At the LDA level, Hg4TeO7 [F-43m] (remark: doubtful) shows a mean nearest-neighbour (NN) spacing of 2.020 angstrom.

According to PBE, Rh [Fm-3m] (at 2.5 GPa) has a N(E) within ~0.2 eV of EF of 1.348 states/eV per atom and an average band velocity magnitude at EF of 5.929 10⁵ m/s.

According to MACE-MPA-0 (machine-learned potential), YBaCuFeO5 [P4mm] (under uniaxial strain of +3% in the [001] direction) (remark: doubtful: it relaxed to a cell whose proportions differ from the given one's by over 8%) has a volume per atom of 14.0 Å^3/atom.

According to PBE, zinc oxide (ZnO) (under uniaxial strain of -2% in the [11-20] direction) has a mean transverse normal strain of 0.695 %.

At the SevenNet-0 (machine-learned potential) level, cobalt platinum nickel silicide (CoPt2Ni2Si4) [P3m1] (under uniaxial strain of -1% in the [0001] direction) shows a volume per atom of 14.0 Å^3/atom.

At the MACE-MPA-0 (machine-learned potential) level, barium niobium zirconium oxide (Ba2NbZrO6) [P4/mmm] shows a volume per atom of 14.9 Å^3/atom.

According to PBE, Ba2ZrSnO6 [P4/mmm] (at 3 GPa) has an a-axis lattice constant of 5.900 angstrom, a c-axis lattice parameter of 4.202 angstrom, a ρ of 6.591 g/cm3, a mean nearest-neighbour (NN) spacing of 2.259 angstrom, a shortest Sn–neighbor distance in the first coordination shell of 2.079 angstrom and a maximum first-shell Sn–neighbour separation r_max of 2.101 angstrom.

At the PET-OMat-S+D3(BJ) (machine-learned potential) level, SnSSe [Cm] (+0.8% equibiaxial strain in (001)) shows a volume per atom of 24.3 Å^3/atom.

At the MACE-MPA-0 (machine-learned potential) level, Ni9In3C [P4/mmm] (remark: without LO-TO splitting) shows a top zone-centre optical mode of 517 cm^-1.

According to PBEsol, zinc-blende AlAs [F-43m] has a volume per atom of 23.0 Å^3/atom. In experiments on it, the volume is 22.67 Å³/atom (diffraction).

According to PBE, a two-dimensional crystal of manganese gallium aluminum selenide (MnGaAlSe4) has a net magnetic moment μ of 0.64 Bohr magnetons per atom.

According to PBEsol, PtHg4 [Im-3m] has a N(E) within ~0.2 eV of EF of 0.201 states/eV per atom, an intraband plasma frequency ωp (isotropic average) of 3.249 eV and a mean ρ0 × λ over crystal directions of 31.54 10⁻¹⁶ Ω m².

According to PBE, Zn2As2O7 [C2/m] has an enthalpy of formation of -1.28 eV per atom.

According to AM05, ordered ScIn0.5Ga0.5Se3 [P-3m1] has a volume per atom of 25.9 Å^3/atom.

At the PBEsol level, cesium thallium nickel fluoride (Cs2TlNiF6) [Fm-3m] shows a N(E) within ~0.2 eV of EF of 0.305 states/eV per atom, a DOS spin polarization near EF of 77.07 % and a max. atomic spin moment ms of 1.030 μB.

At the CHGNet 0.3.0 (machine-learned potential) level, Mn3Fe3SnGe [P-6m2] (at 2.5 GPa) shows a volume per atom of 12.5 Å^3/atom.

According to PET-OMat-S (machine-learned potential), the Rh-Ni-Al compound RhNiAl2 [P4/mmm] (remark: without LO-TO splitting) has a top zone-centre optical mode of 386 cm^-1.

According to rSCAN, GaAlSb2 [Cm] (+6.75% shear strain between [100] and [010]) has a computed band gap Eg of 0.57 eV.

According to GW (G₀W₀@PBEsol), anatase HfO2 (+0.5% equibiaxial strain in (001)) has a computed min. direct gap of 6.678 eV. Experimentally, unstrained HfO2 (monoclinic, P21/c) has a smallest direct gap of 5.61 eV (powder, 300 K, diffuse reflectance).

According to PBE, calcium hafnium ruthenium oxide (Ca2HfRuO6) [C2/m] (using the Sr2HfRuO6 cell parameters) has a N(E) within ~0.2 eV of EF of 0.344 states/eV per atom, a DOS spin polarization near EF of -99.93 % and a max. atomic spin moment ms of 1.423 μB.

According to PBE, molybdenum palladium nickel silicide (Mo2Pd2NiSi4) [P3m1] (remark: doubtful: it includes the strain energy of another functional's geometry) has an enthalpy of formation of -0.02 eV per atom.

According to HSE06@PBE, M'-YTaO4 has a computed band gap Eg of 5.96 eV. Experimentally, it has an optical gap of 5.1 eV (at an unstated temperature, from absorption and luminescence, on a powder).

According to PBEsol, zirconium vanadium hydride (ZrVH3) [Cmcm] has an enthalpy of formation of -0.33 eV per atom.

At the PBEsol level, Rb2TeO3 [C2/m] shows an a-axis lattice constant of 11.62 angstrom, a unit cell dimension b of 6.441 angstrom, a c-axis lattice parameter of 7.454 angstrom, a ρ of 4.149 g/cm3, a mean nearest-neighbour (NN) spacing of 2.208 angstrom and a conventional unit-cell parameter β of 96.22 deg.